DFT results

KAgF2 (I41/amd); r²SCAN; V/N 16.8 A^3/atom
Fe2NiRh (P4/mmm); r²SCAN; V/N 12.5 A^3/atom
EuCO3 (P63mc); r2SCAN+U, with Eu²⁺ and U = 5 eV; lowest empty 4f level in r2SCAN+U 12.8 eV; position of the highest occupied 4f level (r2SCAN+U) 2.0 eV
Np3Ir2Ga9 (Immm); r²SCAN; theoretical density 11.26 g/cm³; E_hull (compound itself excluded from the hull) 27 meV/atom; cohesive energy per atom 4.35 eV per atom; electronic DOS g(E_F) 0.29 per eV per atom
CsLa2I5 (I4/mcm); HSE06+D3; calculated bandgap energy 0.76 eV
RbOsCl6 (R-3); r2SCAN+rVV10; net magnetic moment μ 0.00 μB per atom
Sc4Mg3Cu2 (I4/mmm), spin-paired calculation; r²SCAN; formation energy per atom -0.09 eV per atom
RaCrO3 (P63/mmc); r2SCAN+U; V/N 14.5 A^3/atom
Hg3(BO3)2 (R-3c); PBE0; calculated E_g (direct) 5.25 eV; theoretical density 7.17 g/cm³; E_hull (compound itself excluded from the hull) -28 meV/atom
LuNi4B (P6/mmm); r²SCAN; net magnetic moment μ 0.00 μB per atom
Be2AsI (Pmmn); HSE; calculated E_g (direct) 1.74 eV
rock-salt YN (Fm-3m); r²SCAN; theoretical density 5.82 g/cm³; E_hull (compound itself excluded from the hull) -1954 meV/atom [measured: density = 5.9 g/cm³]
RbMgVO4 (P63); r²SCAN; formation energy per atom -2.68 eV per atom
NaLiGeO3 (C2); r²SCAN; net magnetic moment μ 0.00 μB per atom
CuNiO2 (C2/c); r²SCAN; largest site-resolved magnetic moment 1.54 μB; spontaneous magnetization 0.00 T
Hg2TeBr3 (C2/m); r2SCAN+rVV10; calculated E_g (direct) 1.02 eV [measured: Hg2TeBr3 (P21/c): band gap = 2.03 eV (optical absorption edge)]
CeIr2GaSi (P4/nmm); GGA-PBE; largest site-resolved magnetic moment 0.41 μB; spontaneous magnetization 0.00 T; Fermi-level spin polarization magnitude 0.0 %; energy by which FM order is favored over the best competing order -0.6 meV per magnetic atom
Nd2O2(O2) (C2/m); r²SCAN; theoretical density 6.79 g/cm³; E_hull (compound itself excluded from the hull) 85 meV/atom
antiperovskite Mn4N (Pm-3m); r²SCAN; V/N 12.5 A^3/atom [measured: volume = 11.57 Å³/atom (diffraction)]
Er3O3BrCl2 (C2/m); GGA-PBE; theoretical density 6.05 g/cm³; E_hull (compound itself excluded from the hull) 39 meV/atom
BaB2Se4 (P4/nbm); GGA-PBE; net magnetic moment μ 0.00 μB per atom
MnOBr (P21/m); r2SCAN+rVV10; theoretical density 4.59 g/cm³; E_hull (compound itself excluded from the hull) 56 meV/atom; cohesive energy per atom 4.19 eV per atom
Cs2GaH3 (P-3m1); an optimally tuned hybrid (PBE-based, with a spin-orbit correction); calculated E_g^dir − E_g (optimally tuned hybrid) 0.00 eV
K2AuAlAs2 (Pmma); HSE; calculated bandgap energy 0.00 eV
SrGaBO4 (Cc); r²SCAN; formation energy per atom -2.65 eV per atom
KMnFeO4 (P21/m); r2SCAN+U (remark: the magnetic order is undecided); largest site-resolved magnetic moment 3.95 μB; spontaneous magnetization 0.25 T; energy by which FM order is favored over the best competing order -32 meV per magnetic atom
SrIr2O6 (P21/m); GGA-PBE; net magnetic moment μ 0.00 μB per atom
Li13Co6RuO20 (P1); r2SCAN+U; theoretical density 4.42 g/cm³; E_hull (compound itself excluded from the hull) 22 meV/atom
Rb2CuVS4 (Fddd); HSE; calculated E_g (direct) 2.59 eV
Sc4NiAs (I422); GGA-PBE; net magnetic moment μ 0.20 μB per atom
Cs2KAuF6 (I4/mmm); r2SCAN+rVV10; formation energy per atom -2.36 eV per atom
NiAs-type VP; GGA-PBE; net magnetic moment μ 0.00 μB per atom